{"compound": "orthorhombic In6P5As", "space_group": "C222, orthorhombic", "system": "-1.2% biaxial strain in the (001) plane", "method": "r2SCAN meta-GGA", "direction-averaged hole mass mh (harmonic mean) [m0]": 0.150, "E(ε) − E(0) [meV per atom]": 2.246, "mean in-plane stress (negative in compression) [GPa]": -1.139}
{"compound": "orthorhombic Ga6P5As", "space_group": "C222, orthorhombic", "method": "DFT (PBEsol)", "direction-averaged hole mass mh (harmonic mean) [m0]": 0.188}
{"compound": "monoclinic ordered Hf0.25Ti0.75O2", "space_group": "C2/m, monoclinic", "system": "-0.75% uniaxial strain along [001]", "method": "WC", "direction-averaged hole mass mh (harmonic mean) [m0]": 2.669}
{"compound": "monoclinic ordered Si0.5Ge2.5N4", "space_group": "Cc, monoclinic", "system": "-2.4% biaxial strain in the (001) plane", "method": "DFT (PBEsol)", "remark": "doubtful", "direction-averaged hole mass mh (harmonic mean) [m0]": 1.777}
{"compound": "rhombohedral lithium bismuthate", "space_group": "R-3c, rhombohedral", "method": "LDA (VWN)", "remark": "doubtful", "direction-averaged hole mass mh (harmonic mean) [m0]": 2.957}
{"compound": "orthorhombic ordered MgHf0.5Ti0.5O3", "space_group": "Pmm2, orthorhombic", "method": "DFT (PBE)", "remark": "doubtful", "direction-averaged hole mass mh (harmonic mean) [m0]": 1.641}
{"compound": "WMo3S3Te5", "space_group": "Pm", "method": "rev-vdW-DF2", "direction-averaged hole mass mh (harmonic mean) [m0]": 2.121}
{"compound": "ScInN2", "space_group": "C2", "method": "DFT (PBE)", "direction-averaged hole mass mh (harmonic mean) [m0]": 0.736, "energy relative to the ordered C2/m structure [meV per atom]": 1.377}
{"compound": "orthorhombic ordered Zn0.5Cd0.5Se0.5Te0.5", "space_group": "Pmm2, orthorhombic", "system": "+1% uniaxial strain along [010]", "method": "GLLB-SC", "direction-averaged hole mass mh (harmonic mean) [m0]": 0.227}
{"compound": "trigonal lead cadmium telluride (PbCdTe2)", "space_group": "P3m1, trigonal", "method": "PBE+D3", "direction-averaged hole mass mh (harmonic mean) [m0]": 0.395}
{"compound": "monoclinic ordered Mg0.25Zn0.75O", "space_group": "Pm, monoclinic", "method": "DFT (PBE)", "direction-averaged hole mass mh (harmonic mean) [m0]": 0.635}
{"compound": "trigonal ordered In0.5Ga0.5N", "space_group": "P3m1, trigonal", "method": "DFT (PBEsol)", "direction-averaged hole mass mh (harmonic mean) [m0]": 0.140}
{"compound": "MgZn2O3", "space_group": "P3m1", "method": "DFT (PBEsol)", "direction-averaged hole mass mh (harmonic mean) [m0]": 0.704}
{"compound": "alpha-LiSiNO", "system": "-1.2% uniaxial strain along [010]", "method": "r2SCAN+D3(BJ)-ATM", "direction-averaged hole mass mh (harmonic mean) [m0]": 2.132, "E(ε) − E(0) [meV per atom]": 0.689, "stress along the uniaxial loading direction (positive for tension) [GPa]": -1.987}
{"compound": "GeZn6O7", "space_group": "C2/m", "method": "DFT-LDA", "direction-averaged hole mass mh (harmonic mean) [m0]": 1.165}
{"compound": "rhombohedral tungsten disulfide", "system": "-3.6% biaxial strain in the (0001) plane, other dimensions held", "method": "MS2", "direction-averaged hole mass mh (harmonic mean) [m0]": 0.740, "measured": "WS2 (single layer, P63/mmc): hole mass = 0.4 m_e (monolayer, film, 110 K, ARPES)"}